C8H16N2O8S2 (P-1), -1.5% uniaxial strain along [001], other dimensions held by HISS -> computed smallest direct gap 5.406 eV
K2LiF6 (P-62m) by LAK (remark: doubtful: it includes the strain energy of another functional's geometry) -> energy of formation -1.81 eV/atom
Hf2TiS2Se4 (P3m1), at 0.5 GPa by r2SCAN+rVV10 -> bulk modulus 41 GPa
Tl2CdSiS4 (I-42m) by PBEsol -> hole mass (harmonic mean over directions) 0.697 m_e, shear modulus (Hill average) 12.32 GPa, Young's modulus (Hill average) 33.06 GPa, elastic constant C11 53.30 GPa, elastic constant C12 20.77 GPa
Ta3Ir2PdGaAlIn (Pm) by r²SCAN -> shortest distance from In to its first shell of neighbours 2.702 Å, longest distance from In to its first shell of neighbours 3.013 Å
MgAs4O8 (P-1) by r²SCAN (remark: doubtful: a label or description may not fit the structure that was computed) -> volume 14.3 Å³/atom
CuFe2Hf3 (P4/mmm) by MACE-MPA-0 (machine-learned potential) -> energy of formation -0.26 eV/atom
SrBa2Cl6 (P-62m) by PBEsol -> hole mass (harmonic mean over directions) 1.137 m_e, shear modulus (Hill average) 17.83 GPa, Young's modulus (Hill average) 46.63 GPa, elastic constant C11 65.41 GPa, elastic constant C12 33.46 GPa
FeGa2BiO6 (R3), on the lattice of BiIn2FeO6 by r2SCAN+rVV10 -> net moment 0.50 μB/atom
Zn6NbTa (P4/mmm) by PBEsol+DMFT -> computed band gap 0.00 eV
Hf4N3 (C2/m) by PBEsol -> density of states within about 0.2 eV of the Fermi level 0.337 states/eV per atom
Sn3Ge7Si2 (Cm), -2% biaxial strain in the (010) plane by PET-OMat-S (machine-learned potential) -> energy relative to the unstrained cell 7.525 meV/atom, mean in-plane stress, positive in tension -2.326 GPa
InMo3C2 (P63/mmc) by LDA (VWN) -> density of states within about 0.4 eV of the Fermi level 0.689 states/eV per atom
ScGaNb2O8 (P-1), +4.5% biaxial strain in the (010) plane by r²SCAN -> longest distance from Ga to its first shell of neighbours 2.090 Å, strain normal to the (010) plane -3.918 %
Mo3Zr3Ge2Si (P-62m) by r2SCAN+rVV10 -> energy of formation -0.65 eV/atom
Sn3Te4 (R-3m), +1.5% biaxial strain in the (0001) plane, other dimensions held by rVV10 -> density of states within about 0.2 eV of the Fermi level 0.353 states/eV per atom, energy relative to the unstrained cell 3.950 meV/atom, mean in-plane stress, positive in tension 1.177 GPa
silicon diselenide (P21/c), -3% uniaxial strain along [010], other dimensions held by MACE-MPA-0 (machine-learned potential) -> energy relative to the unstrained cell 2.527 meV/atom, uniaxial stress, positive in tension -0.989 GPa
hafnium ditelluride (P63mc), +1.6% biaxial strain in the (0001) plane by rev-vdW-DF2 -> computed band gap 0.00 eV
AlLu3O6 (Cmc21) by r²SCAN -> mean electron mass 0.40 m_e
MgPt2 (Fd-3m) by SCAN+rVV10 -> volume 16.4 Å³/atom
In2GeTe4 (I-4m2) by LDA -> density of states within about 0.2 eV of the Fermi level 0.630 states/eV per atom
rock-salt YN (Fm-3m) by QSGW -> computed smallest direct gap 1.849 eV; vs observed: smallest direct gap = 1.45 eV (powder, optical absorption edge)
W2TiHfSi2 (Amm2) by PBEsol -> density of states within about 0.2 eV of the Fermi level 0.569 states/eV per atom
PdRu6 (R-3m) by r²SCAN -> energy of formation 0.13 eV/atom
KHCl2 (P21/m) by DD-PBE0 -> computed band gap 8.93 eV
MnScCsCl6 (P312) by PET-OMat-S (machine-learned potential) -> volume 33.0 Å³/atom
scandium(III) sulfide (Fddd) by HSE06 -> volume 21.3 Å³/atom
lutetium bismuthide (Pm-3m) by SCAN -> energy of formation -0.53 eV/atom
PuGe3 (Pm-3m) by PBEsol (remark: not the ground state) -> bulk modulus 93 GPa
Ru3WNbV (P4mm) by PBEsol -> energy of formation -0.11 eV/atom
Sn4Ag2Au (C2/m), -3% biaxial strain in the (001) plane by r²SCAN -> volume 22.9 Å³/atom
Hg4SeS (R-3m) by MACE-MPA-0 (machine-learned potential) -> lowest optical phonon at the zone centre (negative if imaginary) -46.79 cm⁻¹